formula; space group; case; theory; remark; ionization potential [eV]; experimental value
chalcostibite CuSbS2; Pnma; (010) surface, 3.8 Å film; DFT (PBE); -; 4.9; CuSbS2 (Pnma): ionisation energy 4.98 eV (thermally treated, after in vacuo surface cleaning, residual Na and oxide, XPS)
KCaCO3F; P-6m2; (11-20) surface, 7.7 Å film; HSE06 hybrid DFT; -; 7.0; -
InGaS2; R3m; sheet, 1 layer; HSE06 hybrid DFT; doubtful; 6.8; -
PtS2; -; sheet; rSCAN; -; 6.7; -
rocksalt NaF; Fm-3m, no. 225; (001) facet, 6.9 Å thick film; SCAN; -; 7.2; -
monoclinic BiInSb2Te6; Cm, no. 8; 2D slab, 2-layer; PBE+D3(BJ); doubtful; 4.7; -
rhombohedral KYF4; R-3m, no. 166; (11-20) facet, 6.0 Å thick film; DFT (PBE); -; 8.2; -
Bi3SbS3Te3; -; 2D slab; DFT (PBE); doubtful; 5.7; -
anatase TiO2; I41/amd; (110) surface, 12.0 Å film; HSE06 hybrid DFT; -; 7.8; TiO2 (anatase, I41/amd): ionisation energy 7.3 eV (valence band maximum relative to vacuum)
CdSb-type ZnAs; -; (001) facet, 3.8 Å thick film; rev-vdW-DF2; -; 4.9; -
SrH2; -; (001) surface slab, around 14 angstroms thick, outermost hydrogen swapped out for chlorine; DFT (PBEsol); -; 5.6; -
Ga2Al2P3As; Cm; (010) surface, 3.9 Å film; DFT (PBE); -; 5.7; -
cubic AlSb; -; (110) facet, 6.6 Å thick film; DFT (PBE); -; 4.8; ionisation energy 5.22 eV ((110) face)
rhombohedral MoSeTe; R3m, no. 160; 2D slab, 2-layer; rVV10; doubtful; 5.6; -
trigonal PbCa2F6; P-3m1, no. 164; (10-10) facet, 13.7 Å thick film; PBEsol+D3(BJ); -; 6.4; -
orthorhombic Zn3SO2; Cmc2_1, no. 36; (110) facet, 10.2 Å thick film; HSE06@PBE; -; 7.5; -
thortveitite-type Mg2As2O7; -; (110) facet, 5.2 Å thick film; DFT (PBE); -; 7.6; -
orthorhombic Ga2AlAs3; Imm2, no. 44; (010) facet, 12.2 Å thick film; PW91; -; 5.0; -
α-PbO; P4/nmm; sheet, 2 layers; rev-vdW-DF2; -; 4.5; -
monoclinic ZnSnAsP; Cc, no. 9; (010) facet, 12.2 Å thick film; r2SCAN meta-GGA; -; 5.2; -
trigonal Zn3S2Se; P3m1, no. 156; (11-20) facet, 7.7 Å thick film; PBE+D3(BJ); -; 5.9; -
anti-Ruddlesden–Popper Ca4As2O; I4/mmm, no. 139; (100) facet, 4.5 Å thick film; WC; -; 2.8; -
tetragonal ordered Sc0.75In0.25N; P4/mmm, no. 123; (110) facet, 4.5 Å thick film; DFT (PBEsol); -; 3.9; -
ordered InTe0.5S0.5; -; 2D slab; r2SCAN+D3(BJ); doubtful; 5.9; -